Computed values

KCd<sub>4</sub>SbP<sub>2</sub> (#166) by HSE06 → theoretical electronic band gap 0.40 eV
Sc<sub>4</sub>AgInAl<sub>2</sub> (#166) by r2SCAN → reflectance (λ = 450 nm) 47 %, reflectance (λ = 550 nm) 52 %, reflectance (λ = 633 nm) 55 %, reflectance (λ = 650 nm) 55 %
Na3Sc3ZrSe8 (R-3m) by r2SCAN → atomic volume 24.4 Å³ per atom
BiIn<sub>4</sub>Te<sub>3</sub> (#139) by r2SCAN+rVV10 → ΔH<sub>f</sub> -0.31 eV atom⁻¹
Pd<sub>2</sub>AuSb (#225) by HSE06 → theoretical electronic band gap 0.00 eV
PdSb<sub>2</sub>O<sub>6</sub> (#162) by r2SCAN → O 2p orbital occupancy per atom 5.0, occupied O 2p band center relative to the valence band maximum -3.27 eV
Mg3SnSe4 (I-42m) by r2SCAN+rVV10 → electron mass m* in the basal (ab) plane 0.46 m₀, electron effective mass along c 1.2 m₀
FePdPt<sub>2</sub> (#123) by r2SCAN → mean Bader atomic volume of iron 9.6 Å^3, mean Bader atomic volume of palladium 14.4 Å^3, mean Bader atomic volume of platinum 17.0 Å^3
cotunnite-type SnCl<sub>2</sub> by r2SCAN+rVV10 → shear modulus of elasticity 9.8 GPa, Young modulus 25.5 GPa, Poisson's ratio (μ) 0.30, theoretical density 4.01 g/cm³, incompressibility K 18.9 GPa, universal elastic anisotropy index 2.3 [experiment: density 3.95 g/cm³ (given as specific gravity), bulk modulus 31 GPa]
Ba<sub>2</sub>Ga<sub>5</sub>Al<sub>3</sub> (#72) by r2SCAN → real part of the dielectric function at 633 nm 4.3, ε″(633 nm) 28
Sr<sub>2</sub>Pd<sub>4</sub>Zn<sub>3</sub>Ga (#115) by r2SCAN → color coordinate L* 85, a* -2, CIE b* 11, C*<sub>ab</sub> 11
CsGaBr<sub>3</sub> (#14) by r2SCAN+rVV10 → theoretical electronic band gap 3.67 eV
SrAlSi (#187) by r2SCAN → reflectance (λ = 450 nm) 40 %, reflectance (λ = 550 nm) 38 %, reflectance (λ = 633 nm) 29 %, reflectance (λ = 650 nm) 27 %
Sc<sub>3</sub>CuC<sub>2</sub> (#194) by r2SCAN → bulk modulus B<sub>0</sub> 96 GPa
ScAuP<sub>2</sub> (#129) by r2SCAN → ΔH<sub>f</sub> -0.61 eV atom⁻¹
BaHgP<sub>2</sub>O<sub>7</sub> (#2) by r2SCAN → atomic volume 14.0 Å³ per atom
Y<sub>3</sub>Ni<sub>8</sub>Zn (#160) by r2SCAN → atomic volume 14.3 Å³ per atom
Ni<sub>9</sub>Rh<sub>2</sub>Cu (#123) by r2SCAN → ⟨q<sub>Bader</sub>⟩(Ni) 0.07 e, ⟨q<sub>Bader</sub>⟩(Rh) -0.31 e, ⟨q<sub>Bader</sub>⟩(Cu) 0.02 e
HfNb<sub>2</sub>C<sub>3</sub> (#164) by r2SCAN → unscreened free-carrier plasma energy ħω_p 5.36 eV, lowest unscreened intraband plasma energy over electric-field directions 4.82 eV, lowest bulk plasmon energy 22.53 eV, negative of the ratio of the real to the imaginary part of the permittivity at 633 nm 0.07, total solar absorptance of an opaque surface 46 %, light transmittance τ<sub>v</sub> of a 10 nm layer 49 %
In3Si23 (Pm-3n) by r2SCAN → PDOS(E<sub>F</sub>) of indium 5s orbitals per eV per atom of In 0.019, PDOS(E<sub>F</sub>) of indium 5p orbitals per eV per atom of In 0.62, PDOS(E<sub>F</sub>) of silicon 3p orbitals per eV per atom of Si 0.12
CaNi<sub>6</sub>In<sub>6</sub> (#71) by r2SCAN → plasma energy ħω_p 3.72 eV, rms electron group velocity at E<sub>F</sub> 3.73 ×10⁵ m/s, figure of merit ρ<sub>0λ</sub> 15.7 ×10⁻¹⁶ Ω m², minimum plasma energy ħω_p 2.62 eV, maximum plasma frequency 5.13 eV, best-axis ρλ 9.31 ×10⁻¹⁶ Ω m²
LaOsO<sub>5</sub> (#15) by r2SCAN → total magnetic moment per atom 0.00 μB/atom
Sn<sub>5</sub>AsTe<sub>4</sub> (#79) by r2SCAN+rVV10 → theoretical electronic band gap 0.00 eV
Y2Ir3Ge5 (Ibam) by r2SCAN → plasma energy ħω_p 2.45 eV, rms electron group velocity at E<sub>F</sub> 3.43 ×10⁵ m/s, figure of merit ρ<sub>0λ</sub> 31.5 ×10⁻¹⁶ Ω m², minimum plasma energy ħω_p 2.38 eV, maximum plasma frequency 2.49 eV, best-axis ρλ 30.4 ×10⁻¹⁶ Ω m²
beta-BiB<sub>3</sub>O<sub>6</sub> (#14) by r2SCAN shifted to the HSE06 gap → static refractive index n(0) 1.88, high-frequency dielectric constant ε<sub>∞</sub> 3.52, real refractive index (589 nm) 1.91, optical anisotropy Δn in the long-wavelength limit 0.043, birefringence (λ = 589 nm) 0.046, Abbe value 40 [experiment: BiB3O6 (C2): refractive index 1.784 (single crystal, at 1064 nm, middle principal value, 298 K); BiB3O6 (monoclinic, C2): electronic permittivity 2.9 (single crystal, along b, 300 K, polarized IR reflectivity)]
C<sub>8</sub>H<sub>6</sub>Br<sub>4</sub> (#2) by HSE06 → theoretical electronic band gap 3.88 eV
CsRb<sub>2</sub>Pa<sub>3</sub>S<sub>8</sub> (#8) by HSE06 → theoretical minimum direct energy gap 0.83 eV
ScIrIn2 (Cmcm) by r2SCAN → atomic volume 20.5 Å³ per atom
AlCr3VTe8 (R3m) by r2SCAN+rVV10 → mean Bader atomic volume of aluminum 8.9 Å^3, mean Bader atomic volume of chromium 12.2 Å^3, mean Bader atomic volume of vanadium 12.0 Å^3, mean Bader atomic volume of tellurium 36.5 Å^3
C<sub>4</sub>H<sub>10</sub>CaN<sub>2</sub>O<sub>5</sub> (#2) by r2SCAN+rVV10 → energy offset between the first and second valence bands 0.02 eV
CuZnMnSnSe<sub>4</sub> (#82) by r2SCAN+rVV10 → bulk modulus B<sub>0</sub> 56 GPa
L21 InCu₂Tm by r2SCAN → bulk modulus B<sub>0</sub> 100 GPa